{"compound": "triclinic C₄₀H₆₀N₂O₆", "space_group": "P-1", "system": "external pressure of 1 GPa", "measured": "C40H60N2O6 (P-1): optical gap = 1.91 eV (film, optical absorption)", "method": "rVV10", "calculated band-gap energy [eV]": 1.2}